Relaxed structures from a DFT study of Er on Ti's site in SrTiO3 (Pm-3m)

They can include metastable forms and reference structures, such as a clean host or a free molecule. Learned potentials proposed many of the starting structures, and made any amorphous part.

A periodic cell (ErO36Sr12Ti11, charge -1), relaxed in HSE06:
60
Lattice="3.9067 7.8133 3.9067 3.9067 3.9067 -7.8133 -3.9067 7.8133 -3.9067" pbc="T T T"
O 0.014 9.86 -9.722
O 2.053 9.897 -7.832
Sr -0.038 11.671 -7.811
O 1.804 13.421 -7.662
O 3.75 5.651 -6.026
O 2.071 7.82 -5.995
O 0.031 9.658 -6.014
O 3.907 13.575 -5.966
O 2.059 15.621 -6.012
Ti 1.939 5.866 -5.882
Ti -1.943 9.767 -5.887
Ti 1.959 9.795 -5.87
Ti 5.853 9.781 -5.863
Ti 1.961 13.686 -5.857
O -0.019 6.001 -5.8
O 3.895 9.95 -5.815
O -2.043 7.823 -5.738
O 1.844 11.701 -5.666
O 5.761 15.599 -5.746
O 5.671 7.98 -5.629
O -1.787 10.02 -4.083
Sr 0.06 7.789 -3.978
O 1.895 17.449 -3.953
Sr 0.008 3.903 -3.909
O 2.016 6.019 -3.92
Sr 3.859 7.843 -3.861
O 1.9 9.611 -3.917
O 5.939 9.977 -3.905
Sr 3.914 11.73 -3.926
Sr 0.054 11.778 -3.931
O 5.727 13.556 -3.936
O 2.025 13.807 -3.891
Sr 3.91 15.625 -3.923
O 2.075 3.927 -2.175
O -1.748 7.65 -2.209
O 2.137 11.735 -2.118
O 0.027 5.679 -2.021
Ti -1.932 5.848 -1.97
Ti 1.963 5.845 -1.965
O 3.943 9.63 -2.048
Er -1.945 9.768 -1.965
Ti 1.983 9.773 -1.953
Ti 5.854 9.791 -1.97
O 0.004 13.585 -2.025
Ti 1.972 13.66 -1.956
O 0.015 2.057 -1.873
O 3.888 5.972 -1.827
O 1.851 7.81 -1.842
O 0.173 9.977 -1.809
O 5.692 11.711 -1.816
Sr -0.032 3.935 -0.041
O 1.869 5.73 -0.004
Sr 0.047 7.788 0.016
Sr 3.919 7.821 -0.008
O 2.106 9.889 0.002
Sr 0.039 11.759 0.038
O 1.894 13.471 -0.031
O 2.068 7.849 1.809
Ti 1.962 9.766 1.943
Sr 3.887 7.778 3.844

A periodic cell (ErO36Sr12Ti11, charge +1), relaxed in r2SCAN with forces of up to 0.18 eV/Å left:
60
Lattice="3.9067 7.8133 3.9067 3.9067 3.9067 -7.8133 -3.9067 7.8133 -3.9067" pbc="T T T"
O 1.695 11.605 -9.951
Er 1.849 13.722 -9.764
O 1.991 7.758 -9.664
O 2.141 15.783 -9.492
O 2.031 9.841 -7.803
Sr 0.007 11.548 -7.714
O 1.753 13.418 -7.676
O 3.557 6.755 -5.956
O 2.359 7.641 -6.03
O 1.9 15.603 -5.98
Ti 1.83 5.685 -5.864
O 0.094 9.556 -5.919
Ti -1.97 9.678 -5.895
O 3.888 13.65 -5.919
O 0.027 5.832 -5.797
O 3.92 9.817 -5.792
Ti 1.991 9.85 -5.839
Ti 1.931 13.691 -5.85
O 3.908 17.382 -5.827
O 2.224 3.911 -5.693
O -1.92 7.783 -5.73
O 1.904 11.663 -5.662
O -0.009 13.646 -5.698
O -1.957 9.964 -4.046
Sr 3.902 15.584 -3.959
O 2.035 5.983 -3.926
Sr -0.034 7.786 -3.881
O 1.951 9.557 -3.918
O 5.882 9.969 -3.866
Sr -0.036 11.734 -3.898
Sr 3.868 11.691 -3.939
O 5.815 13.464 -3.89
O 2.052 13.772 -3.887
O 1.966 17.452 -3.927
Sr 3.905 7.92 -3.775
O 1.985 3.904 -2.128
O 1.911 11.701 -2.114
Ti -1.982 5.849 -1.984
Ti 1.994 5.84 -2.018
O 0.002 5.918 -2.03
Ti 1.934 9.738 -1.951
Ti 5.888 9.732 -1.979
O 3.945 9.867 -1.958
Ti 1.884 13.631 -1.978
O 0.024 13.77 -2.025
O 0.046 9.649 -1.921
O 2.056 7.805 -1.829
Sr 0.026 3.996 -0.28
O 1.871 5.722 0.002
Sr 0.048 7.788 -0.022
Sr 3.901 7.811 -0.007
O 1.973 9.872 -0.012
Sr 3.873 11.649 0.019
Sr 0.059 11.706 0.031
O 1.93 13.486 -0.026
O 1.965 7.826 1.81
Ti 1.913 5.857 1.91
Ti 1.939 9.731 1.936
O 3.914 9.726 1.919
Sr 3.859 7.725 3.768
